SbPF₁₀ (P1̄, triclinic); PBE+D3(BJ); V/N 14.1 Å^3/atom
Ga₃Sb₂As (P3m1, trigonal); DFT-PBEsol; V/N 26.7 Å^3/atom
HfSnSe₄ (P4̄m2, tetragonal), at 2 GPa; DFT-PBE; V/N 24.9 Å^3/atom
ordered MgHf₀.₅Zr₀.₅O₃ (P4/mmm, tetragonal); DFT (LDA); V/N 13.1 Å^3/atom
La₂PbHfO₆ (R3̄, rhombohedral), at 3 GPa; SevenNet-l3i5+D3(BJ) (machine-learned potential); V/N 15.8 Å^3/atom
calcium titanium trioxide (R3m, rhombohedral); MACE-MPA-0 (machine-learned potential); V/N 12.0 Å^3/atom; vs expt.: CaTiO3 (Pnma): volume 11.18 Å³/atom (diffraction)
LiBiSe₂ (P4mm, tetragonal); DFT-PBE; V/N 25.7 Å^3/atom
AuSbSe₂ (P3m1, trigonal); DFT-PBEsol; V/N 28.5 Å^3/atom
MgIn₃ (Pm3̄m, cubic); DFT-PBEsol; V/N 23.9 Å^3/atom
CdI2-type magnesium diiodide (P3̄m1, trigonal); PBEsol+D3; V/N 33.2 Å^3/atom; vs expt.: volume 34.18 Å³/atom (150 K, diffraction)
ordered Sc₀.₅Al₀.₅N (R3̄m, rhombohedral); PET-OMAD-S (machine-learned potential); V/N 9.7 Å^3/atom
Pb2ZrSnO6 (P4/mmm), at 8 GPa; DFT (LDA); V/N 13.0 Å^3/atom
Sb2Se2Te (R-3m), +1% biaxial strain in the (0001) plane; PBE+D3(BJ); V/N 28.1 Å^3/atom; vs expt.: unstrained Sb2Se2Te (R3m): volume 28.79 Å³/atom (diffraction)
B8 magnesium telluride, +2% biaxial strain in the (10-10) plane; revPBE; V/N 28.0 Å^3/atom; vs expt.: unstrained MgTe (P63mc): volume 33.00 Å³/atom (diffraction)
Mn₂FeNi (P4/mmm, tetragonal); DFT-PBE; V/N 11.8 Å^3/atom
ScPb₂TaO₆ (Amm2, orthorhombic); MACE-MPA-0 (machine-learned potential); V/N 14.3 Å^3/atom
MgZn₂O₃ (P3̄m1, trigonal); DFT-PBE; V/N 10.0 Å^3/atom
TiWAgCu₂ (I4mm, tetragonal); LAK; V/N 15.3 Å^3/atom
Ta₃SnS₆ (P6₃/mcm, hexagonal), -2% biaxial strain in the (11-20) plane; DFT-PBEsol; V/N 19.9 Å^3/atom
MoGeSi (I4mm); PET-OMAD-S (machine-learned potential); V/N 14.0 Å^3/atom
fcc palladium; DFT-PBEsol; V/N 14.6 Å^3/atom; vs expt.: volume 14.75 Å³/atom (diffraction)
Ta₂S₅ (Cmmm, orthorhombic), at 3 GPa; MACE-MPA-0 (machine-learned potential); V/N 23.6 Å^3/atom
hexagonal cadmium(II) telluride; DFT-r2SCAN; V/N 35.3 Å^3/atom; vs expt.: CdTe (F-43m): volume 34.01 Å³/atom (diffraction)
ordered Si₀.₇₅Sn₀.₂₅ (P4̄m2, tetragonal), +1.6% biaxial strain in the (001) plane; GFN1-xTB (tight binding); V/N 24.4 Å^3/atom